Simulation summary

VTiSi4 in F222 by GGA-PBEsol → V/N 13.2 Å^3/atom
ordered PbS0.5Se0.5 in C2/m, +1% equibiaxial strain in (001) by PET-MAD-S 1.6 (machine-learned potential) → V/N 28.4 Å^3/atom
Se in C2/m, at 2 GPa by GGA-PBE → V/N 22.4 Å^3/atom [expt.: Se (P21/c) at ambient pressure: volume = 30.13 Å³/atom (diffraction)]
GaSb by LAK → V/N 30.7 Å^3/atom
thortveitite-type In2Ge2O7 in C2/m, -0.5% uniaxial strain along [001] by GGA-PBEsol → V/N 13.0 Å^3/atom [expt.: unstrained In2Ge2O7 (C2/m): volume = 12.73 Å³/atom (300 K, diffraction)]
BiCoO2S in Pmm2 by rev-vdW-DF2 → V/N 14.9 Å^3/atom
ordered Ge0.5Si0.5O2 in P21/c, +0.75% [001] uniaxial strain by GGA-PBEsol → V/N 8.6 Å^3/atom
CuCrS2 in R3m, +3% equibiaxial strain in (0001) by r²SCAN → V/N 17.0 Å^3/atom [expt.: unstrained CuCrS2 (R3m): volume = 16.20 Å³/atom (4 K, diffraction)]
Ga3AlP2As2 in Pm, +0.8% equibiaxial strain in (001) by GGA-PBE → V/N 22.5 Å^3/atom
L10 TiGa in P4/mmm by GGA-PBE → V/N 15.7 Å^3/atom
Pb2ZrTiO6 in R3m by MACE-MPA-0 (machine-learned potential) → V/N 14.1 Å^3/atom
ScCrV2O8 in C2/m by PBE+U → V/N 12.9 Å^3/atom
CuAu-ordered GaP0.5As0.5 in P-4m2 by GGA-PBEsol → V/N 21.8 Å^3/atom
Si5CGe4 in R3m, +3% [1-100] uniaxial strain by r²SCAN → V/N 19.5 Å^3/atom
Sc6InN7 in R-3m by GGA-PBEsol → V/N 11.4 Å^3/atom
normal spinel MgAl2O4 by GGA-PBEsol → V/N 9.5 Å^3/atom [expt.: volume = 9.42 Å³/atom (diffraction)]
Al2SbAs in P3m1 by r2SCAN+rVV10 → V/N 25.9 Å^3/atom
epsilon-FeSi in P213, +1.6% equibiaxial strain in (001) by DFT-LDA → V/N 10.7 Å^3/atom
ordered In0.5Al0.5N in P3m1 by PET-OMAD-S (machine-learned potential) → V/N 12.9 Å^3/atom
Ga2Al2N3As in Pm, +1% [100] uniaxial strain by PET-OMAD-S (machine-learned potential) → V/N 13.4 Å^3/atom
K2AuMnF6 in Fm-3m by MACE-MPA-0 (machine-learned potential) → V/N 16.7 Å^3/atom
ordered Sn0.125Ge0.875 in R3 by GGA-PBE → V/N 23.2 Å^3/atom
rock-salt YS in Fm-3m, at 6 GPa by GGA-PBEsol → V/N 19.3 Å^3/atom [expt.: YS (Fm-3m) at ambient pressure: volume = 20.65 Å³/atom (diffraction)]
Mg4HfTiO8 in P2221, +0.8% equibiaxial strain in (001) by r²SCAN → V/N 11.2 Å^3/atom